Computed values

Task: estimate the r2SCAN result for cubic LaYPtPd (#216).
Answer: crystal density 9.568 g/cm^3, average nearest-neighbor distance ⟨dNN⟩ 3.101 Å, lattice constant a 7.162 Å and mean distance d_avg of the 8 nearest atoms from the Pt site 3.101 Å

Task: estimate the HSE12s result for tetragonal Ta₂SiP (#99) (on the lattice of W2SiP).
Answer: electronic density of states near the Fermi level (within about 0.2 eV) 0.350 states/eV per atom and average band velocity magnitude at EF 5.301 10⁵ m/s

Q: What does r2SCAN give for SrBa3S4 (P4/mmm)?
A: The crystal density is 4.092 g/cm^3, the average nearest-neighbor distance ⟨dNN⟩ is 3.112 Å, the lattice constant a is 4.485 Å, the c-axis length is 12.66 Å and the mean distance d_avg of the 6 nearest atoms from the Ba site is 3.180 Å.

Q: What does PET-OMat-S (machine-learned potential) give for tetragonal CaPtSiGe₂ (#107) (+2.4% biaxial strain in the (110) plane, other dimensions held) (remark: without LO-TO splitting)?
A: The highest optical phonon frequency at Γ is 342 cm⁻¹.

Q: What does r2SCAN+rVV10 give for tetragonal Cs₂PbClBr₅ (#107)?
A: The ΔEf is -1.55 eV atom⁻¹.

Q: What does vdW-DF-cx give for cubic CaCd₃F₈ (#221)?
A: The ΔH_mix relative to CaF₂ (Fm-3m) and CdF₂ (Fm-3m) is -5.711 meV/atom.

Q: What does PBEsol give for orthorhombic Y₂AlSi₃ (#44)?
A: The electronic density of states near the Fermi level (within about 0.2 eV) is 0.443 states/eV per atom, the polycrystalline shear modulus in the Voigt-Reuss-Hill approximation is 39.19 GPa, the Hill Young's modulus EH is 102.8 GPa, the directionally averaged bare plasma frequency is 4.398 eV, the ⟨ρλ⟩ (orientational average) is 15.48 10⁻¹⁶ Ω m² and the VRH Poisson's ratio is 0.311.

Q: What does PBEsol give for Co2FeSi (Fm-3m) (-3.6% uniaxial strain along [001])?
A: The electronic density of states near the Fermi level (within about 0.2 eV) is 1.180 states/eV per atom, the average band velocity magnitude at EF is 2.177 10⁵ m/s, the spin polarization near EF is -67.43 %, the maximum local spin moment is 2.679 μ_B, the total energy per atom referenced to zero strain is 6.838 meV/atom and the longitudinal stress in uniaxial tension (+) or compression (−) is -5.079 GPa.
Measurements on unstrained Co2FeSi (L2_1 full Heusler, Fm-3m) find an ordered moment of 2.6 μB (for Fe, 300 K, XMCD at L2).

Q: What does PBEsol give for rhombohedral NaGaO₂ (#166) (+1% biaxial strain in the (0001) plane)?
A: The lowest zone-center optical phonon frequency (negative if imaginary) is 166.4 cm⁻¹, the average high-frequency dielectric constant is 3.606, the orientationally averaged refractive index in the long-wavelength limit is 1.899 and the ne − no is -0.203.

Task: estimate the BEEF-vdW result for tetragonal Cu₂FeCl₄ (#121).
Answer: maximum local spin moment 3.377 μ_B

Q: What does HSE06 give for orthorhombic Ca₂Pt₂CoNiP₄ (#21)?
A: The ΔEf is -0.88 eV atom⁻¹.

Q: What does PBEsol give for MnCo5Ni2 (I4/mmm)?
A: The net magnetic moment μ is 1.41 μ_B/atom.

Task: estimate the LDA result for tetragonal CsCa₄P₂As (#123).
Answer: average volume per atom 32.5 A^3/atom

Q: What does r2SCAN give for trigonal BaSr₂TiSn₂O₉ (#156)?
A: The crystal density is 6.249 g/cm^3, the average nearest-neighbor distance ⟨dNN⟩ is 2.158 Å, the lattice constant a is 5.710 Å, the c-axis length is 6.982 Å, the average distance from Ba to its 12 nearest neighbors is 2.869 Å and the average distance from Sr to its 12 nearest neighbors is 2.846 Å.

Q: What does PET-OMAD-S (machine-learned potential) give for tetragonal MgCuZn₂ (#123)?
A: The ΔEf is -0.08 eV atom⁻¹.

Task: estimate the r2SCAN+rVV10 result for hexagonal MgAu₆In (#187).
Answer: average volume per atom 17.6 A^3/atom

Task: estimate the r2SCAN result for trigonal Cd₂HgZn₃Se₆ (#156).
Answer: average volume per atom 25.8 A^3/atom

Q: What does HSEsol give for AlB2-type TiB2 (P6/mmm) (-1.2% biaxial strain in the (10-10) plane)?
A: The average volume per atom is 8.1 A^3/atom.
When unstrained TiB2 (P6/mmm) is measured, the volume is 8.59 Å³/atom (diffraction).

Q: What does r2SCAN give for trigonal Ta₄VC₂N₃ (#156)?
A: The intrinsic resistivity at 300 K is 28.3 μΩ-cm.

Task: estimate the PBEsol result for ScGe2 (Cmcm) (+3.6% uniaxial strain along [001]).
Answer: electronic density of states near the Fermi level (within about 0.2 eV) 0.377 states/eV per atom, total energy per atom referenced to zero strain 11.15 meV/atom and longitudinal stress in uniaxial tension (+) or compression (−) 5.441 GPa

Q: What does PBEsol give for orthorhombic Y₂AlN₃ (#71) (+0.8% biaxial strain in the (010) plane) (remark: without LO-TO splitting)?
A: The highest optical phonon frequency at Γ is 569 cm⁻¹.

Task: estimate the r2SCAN result for rhombohedral Rb₂SnTeO₆ (#146).
Answer: average electron effective mass 0.45 mₑ

Task: estimate the PET-OMat-S (machine-learned potential) result for cubic Cs₂CdSnBr₆ (#225).
Answer: polycrystalline shear modulus in the Voigt-Reuss-Hill approximation 8.54 GPa, Hill Young's modulus EH 22.67 GPa, single-crystal elastic constant C11 40.01 GPa, single-crystal elastic constant C12 12.81 GPa, single-crystal elastic constant C44 6.20 GPa and VRH Poisson's ratio 0.327

Task: estimate the B3LYP result for tetragonal PbB₂Se₄ (#97).
Answer: calculated minimum direct band gap 3.205 eV

Q: What does BEEF-vdW give for trigonal RhPtNiAl₃ (#156)?
A: The electronic density of states near the Fermi level (within about 0.2 eV) is 0.524 states/eV per atom.

Task: estimate the PBEsol result for Ru2CO (R3m).
Answer: lowest zone-center optical phonon frequency (negative if imaginary) 162.1 cm⁻¹

Task: estimate the mBEEF result for InGa4AlN6 (P3m1).
Answer: average volume per atom 11.9 A^3/atom

Q: What does PBEsol give for monoclinic Sc₄CSeS₂ (#10)?
A: The average volume per atom is 16.6 A^3/atom.

Q: What does PET-OMat-S (machine-learned potential) give for ScMgAu2 (P4/mmm)?
A: The average volume per atom is 19.0 A^3/atom.

Task: estimate the PBEsol result for tetragonal TiIn₃ (#139).
Answer: intrinsic resistivity at 300 K 16.3 μΩ-cm

Q: What does r2SCAN give for monoclinic InAlBP₃ (#8)?
A: The calculated minimum direct band gap is 1.016 eV.

Q: What does DD-PBE0 give for rhombohedral CsYTl₂I₆ (#146)?
A: The calculated band gap is 4.64 eV.